Simulation summary

| Compound | Space group | lab value | Theory | Result |
|---|---|---|---|---|
| K2Ga2Te3 | R32 | - | r2SCANh | computed smallest direct band-gap energy E_g,dir 1.99 eV; computed electronic band gap E_g with SOC included 1.86 eV; density ρ 4.12 g cm⁻³; energy relative to the most stable decomposition products 13 meV per atom |
| orthorhombic TeO2 | Pnma, #62 | TeO2 (alpha-TeO2 (paratellurite), P41212): smallest direct gap 3.79 eV (powder, diffuse reflectance spectroscopy) | HSE | computed smallest direct band-gap energy E_g,dir 4.40 eV |
| MgBe6C2N2 | I4/mmm | - | HSE | computed smallest direct band-gap energy E_g,dir 2.95 eV |
| CsLi3Ti2F12 | P312 | - | HSE | computed smallest direct band-gap energy E_g,dir 6.57 eV |
| Ba12Lu5Bi9O42 | C2/m | - | r2SCANh | computed smallest direct band-gap energy E_g,dir 1.03 eV |
| Cu3ZnFe8O16 | P1 | - | r2SCAN+U | computed smallest direct band-gap energy E_g,dir 1.07 eV |
| BiRuO4 | P1 | - | HSE | computed smallest direct band-gap energy E_g,dir 1.84 eV; density ρ 8.25 g cm⁻³; energy relative to the most stable decomposition products 18 meV per atom |
| orthorhombic Cu3SiO5 | Pmn21, #31 | - | r²SCAN | computed smallest direct band-gap energy E_g,dir 0.64 eV |
| TiP2Se6 | Fdd2 | - | r2SCANh | computed smallest direct band-gap energy E_g,dir 1.99 eV; computed electronic band gap E_g with SOC included 1.93 eV; density ρ 3.62 g cm⁻³; energy relative to the most stable decomposition products -46 meV per atom |
| cubic barium bismuth indium oxide Ba2BiInO6 | Fm-3m, #225 | - | HSE | computed smallest direct band-gap energy E_g,dir 0.89 eV |
| CoPtGa2O6 | Ibca | - | r2SCAN+U | computed smallest direct band-gap energy E_g,dir 1.59 eV |
| P12O25 | P21/m | - | HSE | computed smallest direct band-gap energy E_g,dir 6.18 eV |
| monoclinic ruthenium oxide Ru2O5 | C2/c, #15 | - | r2SCAN+U | computed smallest direct band-gap energy E_g,dir 0.93 eV; computed electronic band gap E_g with SOC included 0.55 eV |
| monoclinic AlZnGeN3 | P21, #4 | - | r²SCAN | computed smallest direct band-gap energy E_g,dir 2.70 eV |
| cubic In4As3P | P-43m, #215 | - | HSE | computed smallest direct band-gap energy E_g,dir 0.66 eV |
| Fr4Sr3CaBi4 | Pm | - | r2SCAN+rVV10 | computed smallest direct band-gap energy E_g,dir 1.25 eV |